Calculated properties

* cubic perovskite BaRuO3 (Pm-3m): HSE06 largest on-site spin moment 1.110 μB
* ordered CrTa0.5Nb0.5O4 (No. 21): r2SCAN largest on-site spin moment 2.867 μB
* CaFeP2O7 (No. 2): r2SCAN largest on-site spin moment 3.467 μB
* Sr2MnO4, thin film exposing the (001) face, thickness ≈ 12 Å: LDA (remark: not the ground state) largest on-site spin moment 2.578 μB
* Cr2O3 (R-3c): AM05+U largest on-site spin moment 2.977 μB; vs experiment: ordered moment = 2.48 μB (for Cr, by spherical neutron polarimetry)
* Ba3GeO5 (No. 140), neutral vacant Ba site (8-fold site), 36 atoms/cell: r2SCAN largest on-site spin moment 0.517 μB
* perovskite gadolinium scandate: r2SCAN largest on-site spin moment 6.756 μB
* bixbyite manganese sesquioxide (No. 206): PBEsol largest on-site spin moment 3.276 μB; vs experiment: Mn2O3 (Pbca): ordered moment = 4.2 μB (for Mn, 2 K, neutron powder diffraction)
* ScFeCl6 (No. 146), ultrathin sheet, 1L: LDA largest on-site spin moment 3.925 μB
* MnSiN2 (manganese silicon nitride) (No. 33): r2SCAN+rVV10 largest on-site spin moment 3.860 μB
* Mn2V2O7 (C2/m): PBEsol largest on-site spin moment 3.680 μB; vs experiment: Mn2V2O7 (alpha, triclinic, P-1): ordered moment = 5.19 μB (single crystal, for Mn, 4 K, single-crystal neutron diffraction refinement)
* ordered Ga0.5Al0.5As (No. 156), substitutional Ti on the Ga site (site 3 of 3), 1 in every 9 substituted: PBEsol largest on-site spin moment 0.611 μB